LAK gives ordered Sc0.5Al0.5N (P3m1) (-4.5% biaxial strain in (0001), no Poisson relaxation) a harmonic mean of the directional hole effective masses of 1.684 m0, an energy difference ΔE with respect to the unstrained lattice of 71.40 meV per atom and a ⟨σ∥⟩ (tension positive) of -21.22 GPa. DFT-PBE gives NiRhAl2 (P4/mmm) a theoretical bandgap of 0.00 eV. DFT-PBE predicts that wurtzite aluminum nitride (P6_3mc) has an electron band mass of 0.29 m0. DFT-PBEsol predicts that C (Fd-3m) (+2% biaxial strain in the (001) plane) has a harmonic mean of the directional hole effective masses of 0.329 m0 and a ⟨σ∥⟩ (tension positive) of 21.79 GPa. Experiment gives C (diamond, Fd-3m) a hole mass of 1.1 m_e (single crystal, effective mass from Hall data, natural p-type, Hall measurements). WC predicts that BeZn2Cu3 (P-3m1) (remark: doubtful: it includes the strain energy of another functional's geometry) has an enthalpy of mixing ΔH_mix from the Pm-3m end members BeCu and ZnCu of 30.26 meV per atom. PET-MAD-S 1.6 (machine-learned potential) gives potassium tantalate (Pm-3m) (-0.75% (001) biaxial strain) an atomic volume of 12.6 Å3/atom. In experiments on unstrained KTaO3 (Pm-3m), the volume is 12.69 Å³/atom (298 K, diffraction). PBE+SOC predicts that Ag2InAu (P4/mmm) has a theoretical bandgap of 0.00 eV. DFT-PBEsol predicts that ordered Mg0.5Cd0.5Se (P-4m2) has a theoretical bandgap of 1.42 eV. DFT-PBEsol gives YNi2Si2 (I4/mmm) a DOS within ~0.2 eV of EF of 0.616 states/eV per atom, a Drude ħω_p (rms average over x, y and z) of 5.021 eV, a ħω_p,ab of 4.512 eV, a Drude ħω_p (c-axis component) of 5.910 eV, a (ρλ)_avg over directions of 9.760 10⁻¹⁶ Ω m² and a (ρλ)_ab of 11.31 10⁻¹⁶ Ω m². DFT-PBE predicts that rutile-type iridium oxide (-1.2% (001) biaxial strain) has a DOS within ~0.2 eV of EF of 0.479 states/eV per atom, an energy difference ΔE with respect to the unstrained lattice of 4.429 meV per atom and a ⟨σ∥⟩ (tension positive) of -5.703 GPa. DFT-PBE gives TiSnS4 (I-4) (in the ZrSnS4 lattice) (remark: doubtful: it relaxed to a cell whose proportions differ from the given one's by over 8%) a harmonic mean of the directional hole effective masses of 1.563 m0. PET-OMat-S (machine-learned potential) gives alpha-beryllium sulfate a B0 of 34 GPa. DFT-r2SCAN predicts that CsCl-type ScRu has an electrical resistivity at 300 K of 6.7 μΩ-cm. HSE06@PBE predicts that lanthanum oxychloride (P4/nmm) (P = 3 GPa) has a theoretical minimum direct band gap of 5.987 eV. DFT (LDA) predicts that cubic boron arsenide (uniaxially strained by +3.6% along [111], zero transverse strain) has a theoretical bandgap of 1.00 eV. Experiment gives unstrained BAs (cubic (zinc blende), F-43m) a band gap of 1.82 eV (single crystal, 300 K, UV-visible absorption). DFT-r2SCAN predicts that TaWTi2 (F-43m) (in the TaWMo2 lattice) (remark: doubtful) has a lowest zone-center optical phonon frequency (negative if imaginary) of 151.7 cm⁻¹. DFT-PBEsol gives B2NP (Pmc2_1) a theoretical density of 3.222 g/cm³, an average nearest-neighbor distance ⟨dNN⟩ of 1.690 angstrom, a length of lattice vector a of 2.869 angstrom, a lattice parameter b of 5.021 angstrom, a c-axis lattice parameter of 4.765 angstrom and an average of the 2 shortest interatomic distances from the B site of 1.641 angstrom. DFT-r2SCAN gives B11 TiAg (P4/nmm) a DOS within ~0.2 eV of EF of 0.422 states/eV per atom, a Drude ħω_p (rms average over x, y and z) of 4.402 eV, a ħω_p,ab of 4.800 eV, a Drude ħω_p (c-axis component) of 3.471 eV, a (ρλ)_avg over directions of 17.87 10⁻¹⁶ Ω m² and a (ρλ)_ab of 16.64 10⁻¹⁶ Ω m². PET-OMAD-S (machine-learned potential) predicts that SrMg2As2 (P-3m1) has a mean phonon thermal conductivity κph at a temperature of 300 K of 6.419 W m⁻¹ K⁻¹, a κL perpendicular to c at 300 K of 6.451 W m⁻¹ K⁻¹, a c-axis lattice thermal conductivity at 300 K of 6.353 W m⁻¹ K⁻¹ and an orientation-averaged phonon thermal conductivity at 300 K for isotopically pure material of 6.481 W m⁻¹ K⁻¹. DFT-PBEsol gives BaGaSnH (P3m1) a GH of 32.31 GPa, a Young's modulus E in the Hill approximation of 77.12 GPa, a c11 of 109.4 GPa, a c12 of 23.05 GPa and a c13 of 22.26 GPa. DFT-PBEsol predicts that zincblende gallium arsenide (F-43m) (+1.2% (001) biaxial strain) has a theoretical density of 5.229 g/cm³, an average nearest-neighbor distance ⟨dNN⟩ of 2.462 angstrom, a shortest Ga–neighbor distance in the first coordination shell of 2.462 angstrom, a largest Ga–ligand distance in the first coordination shell of 2.462 angstrom and an out-of-plane strain ε⊥ for the (001) orientation of -1.087 %. Experimentally, unstrained GaAs (cubic, F-43m) has a density of 5.32 g/cm³ (298 K). DFT-r2SCAN predicts that D022 VAl3 (I4/mmm) (-0.8% uniaxial strain along [110]) (remark: doubtful) has a DOS within ~0.2 eV of EF of 0.156 states/eV per atom. GW (G0W0 from PBE) gives rocksalt calcium telluride (Fm-3m) a theoretical bandgap of 2.77 eV. Experimentally, it has an optical gap of 4.1 eV. PET-OMat-S (machine-learned potential) predicts that B1 barium selenide (ε_[111] = -3%, uniaxial) has an atomic volume of 37.0 Å3/atom. In experiments on unstrained BaSe (Fm-3m), the volume is 35.94 Å³/atom (diffraction). DFT-PBEsol predicts that ordered Mg0.5Zn0.5O (P4/mmm) (+1.6% (110) biaxial strain) has a lowest zone-center optical phonon frequency (negative if imaginary) of 164.1 cm⁻¹, a mean phonon thermal conductivity κph at a temperature of 300 K of 13.71 W m⁻¹ K⁻¹, a κL perpendicular to c at 300 K of 14.38 W m⁻¹ K⁻¹, a c-axis lattice thermal conductivity at 300 K of 12.37 W m⁻¹ K⁻¹ and an orientation-averaged phonon thermal conductivity at 300 K for isotopically pure material of 14.01 W m⁻¹ K⁻¹. DFT-HSE06 predicts that tetragonal perovskite lead titanate has a theoretical minimum direct band gap of 3.694 eV. DFT-PBEsol predicts that SiC (P3m1) (at 5 GPa) has an atomic volume of 10.1 Å3/atom. When SiC (51-layer polytype, R3m) at ambient pressure is measured, the volume is 10.34 Å³/atom (diffraction). DFT-PBEsol gives ZrNbMoC2 (R3m) (remark: without LO-TO splitting) a top zone-centre optical mode of 633 cm⁻¹. PET-MAD-S 1.6 (machine-learned potential) gives LaYO3 (P3m1) (at 3 GPa) an atomic volume of 14.6 Å3/atom. DFT-PBEsol gives tetragonal PdO (P42/mmc) (at 5 GPa) (remark: doubtful) a linear CTE α_avg (300 K) of 4.458 ppm/°C, an in-plane (⊥ c) coefficient of linear thermal expansion at 300 K of 3.902 ppm/°C and a linear thermal expansion coefficient parallel to the c axis at 300 K of 5.570 ppm/°C. In experiments on PdO (tetragonal, P42/mmc) at ambient pressure, the linear thermal expansion coefficient is 7.7 10⁻⁶/K (along c, 293 to 1023 K). DFT-PBE predicts that RhPtCuAl3 (P4mm) has an E_form of -0.74 eV atom⁻¹. DFT-PBEsol predicts that Al2AsSb (P-4m2) (at 4 GPa) has an atomic volume of 24.6 Å3/atom.